DFT results

Fe<sub>2</sub>CoNiB<sub>2</sub> [Cm, monoclinic] by DFT-PBEsol -> average volume per atom 8.6 Å³ per atom
ordered Sn<sub>0.5</sub>Si<sub>0.5</sub>O<sub>2</sub> [Cmmm, orthorhombic] by rigid-ion Morse (force field) -> average volume per atom 10.1 Å³ per atom
SnO<sub>2</sub> [P6<sub>3</sub>mc, hexagonal] by DFT (LDA) -> average volume per atom 12.5 Å³ per atom; vs measured: SnO2 (P42/mnm): volume 11.92 Å³/atom (diffraction)
TiLi [Pm-3m] by DFT-PBEsol -> average volume per atom 15.5 Å³ per atom
Ga<sub>2</sub>AlP<sub>3</sub> [Cc, monoclinic] by PBEsol+D3 -> average volume per atom 20.3 Å³ per atom
alpha-quartz GeO<sub>2</sub> [P3<sub>2</sub>21, trigonal] by rigid-ion Morse (force field) -> average volume per atom 16.6 Å³ per atom; vs measured: volume 13.53 Å³/atom (diffraction)
wurtzite MgS [P63mc] by DFT-PBEsol -> average volume per atom 22.5 Å³ per atom; vs measured: MgS (Fm-3m): volume 17.61 Å³/atom (diffraction)
Pb<sub>2</sub>Cd<sub>2</sub>Sn<sub>2</sub>TeSe<sub>5</sub> [Cm, monoclinic] by DFT-PBEsol -> average volume per atom 26.5 Å³ per atom
Cd<sub>2</sub>Zn<sub>2</sub>Se<sub>3</sub>S [Fmm2, orthorhombic] by PET-OMat-S (machine-learned potential) -> average volume per atom 25.7 Å³ per atom
Nb<sub>4</sub>C<sub>2</sub>PS [P-6m2, hexagonal] by PET-OMAD-S (machine-learned potential) -> average volume per atom 13.4 Å³ per atom
Au<sub>9</sub>Cd<sub>3</sub>SnPb<sub>2</sub> [R3, rhombohedral] by MACE-MPA-0 (machine-learned potential) -> average volume per atom 22.8 Å³ per atom
Zr<sub>3</sub>Cu<sub>3</sub>PdSi<sub>2</sub> [P-62m, hexagonal] by SevenNet-l3i5 (machine-learned potential) -> average volume per atom 16.0 Å³ per atom
MnAu<sub>2</sub> [I4/mmm, tetragonal] by DFT (LDA) -> average volume per atom 15.6 Å³ per atom
Ti<sub>2</sub>HfCN<sub>2</sub> [Immm, orthorhombic] by PET-OMat-S (machine-learned potential) -> average volume per atom 10.6 Å³ per atom
Lu<sub>3</sub>ScS<sub>4</sub> [Pm-3m, cubic] by DFT-r2SCAN -> average volume per atom 18.9 Å³ per atom
Ni<sub>3</sub>SnPbS<sub>2</sub> [R-3m, rhombohedral] by AM05 -> average volume per atom 16.5 Å³ per atom
Be2TeSe [P-4m2] by DFT-PBEsol -> average volume per atom 19.5 Å³ per atom
HfNi<sub>4</sub>AsP [Cmmm, orthorhombic] by DFT-r2SCAN -> average volume per atom 12.5 Å³ per atom
BaSrZrTiO<sub>6</sub> [F-43m, cubic] by PBE+U -> average volume per atom 13.7 Å³ per atom
ilmenite-type LiNbO<sub>3</sub> [R-3, rhombohedral] by DFT-PBE -> average volume per atom 11.5 Å³ per atom; vs measured: volume 11.26 Å³/atom (diffraction)
cubic BaSnO3 [Pm-3m] by vdW-DF2 -> average volume per atom 15.9 Å³ per atom; vs measured: volume 13.87 Å³/atom (diffraction)
B3 AlP by LAK -> average volume per atom 20.8 Å³ per atom
Ag<sub>3</sub>NbTe<sub>2</sub>S<sub>2</sub> [Cmm2, orthorhombic] by DFT-PBEsol -> average volume per atom 28.3 Å³ per atom
BaPbTiSnO<sub>6</sub> [F-43m, cubic] by PBE+U -> average volume per atom 13.6 Å³ per atom